Calculated properties

Formula & Space group & System & measured & Theory & Result \\
\hline
monoclinic CaYMnNbO$_{6}$ & Pc & neutral vacant Nb site (VNb), μ_Nb at the Nb-rich limit & - & DFT-r2SCAN & formation enthalpy 6.04 eV \\
monoclinic ordered NiGe$_{0.75}$Si$_{0.25}$(210) surface & P2$_{1}$/m & without spin polarization & - & r2SCAN+rVV10 & electron work function 5.07 eV \\
monoclinic GdIn$_{7}$TeSe$_{19}$ & P2$_{1}$ & - & - & r2SCAN+rVV10 & bulk modulus K 15 GPa \\
SrMn3InAl7Te16 & P1 & - & - & DFT-r2SCAN & net spin moment 0.00 μB/atom \\
orthorhombic WFeAl$_{2}$Si$_{2}$ & F222 & - & - & DFT-r2SCAN & average volume per atom 13.0 Å³/atom \\
cubic CoGa & P2$_{1}$3 & - & - & DFT-PBEsol & modulus of rigidity 70 GPa; E-modulus 185 GPa \\
NaSr3SiS3 & P-1 & - & - & DFT-r2SCAN & enthalpy of formation -1.82 eV atom⁻¹ \\
cubic Pt$_{2}$In$_{2}$O$_{7}$ & Fd$\bar{3}$m & - & - & DFT-r2SCAN & modulus of rigidity 110 GPa; E-modulus 283 GPa \\
rock-salt BaTe & Fm-3m & - & volume 42.62 Å³/atom (diffraction) & r2SCAN+rVV10 & average volume per atom 43.3 Å³/atom \\
hexagonal Hf$_{3}$TaWSi$_{3}$N(10$\bar{1}$0) surface & P6$_{3}$22 & - & - & DFT-r2SCAN & electron work function 4.73 eV \\
Mg6B14O26(SO4) & R3 & - & - & DFT-r2SCAN & bulk modulus K 128 GPa \\
monoclinic CaLaAlSiN$_{4}$ & P2$_{1}$ & - & - & an estimate of Ce³⁺'s light (r2SCAN+U ΔSCF and a learned potential's force constants) & estimated Stokes shift of the Ce³⁺ emission 0.22 eV; estimated PL linewidth of each Ce(III) doublet component at T = 300 K 193 meV \\
triclinic Zn$_{8}$(NH$_{2}$)$_{3}$(OH)$_{2}$F$_{11}$(100) surface & P1 & - & - & DFT-r2SCAN & surface energy σ 0.32 J/m^2 \\
tetragonal NbS$_{2}$ & I4/mcm & - & NbS2 (phase not stated): bulk modulus 57 GPa & DFT-r2SCAN & bulk modulus K 26 GPa \\
monoclinic Lu$_{11}$AgTa$_{4}$O$_{28}$ & C2 & - & - & DFT-r2SCAN & optical dielectric constant calculated with r2SCAN 4.74 \\
trigonal In$_{6}$Ga$_{6}$O$_{15}$(AsO$_{4}$)$_{2}$ & P321 & - & - & r2SCAN+rVV10 & net spin moment 0.00 μB/atom \\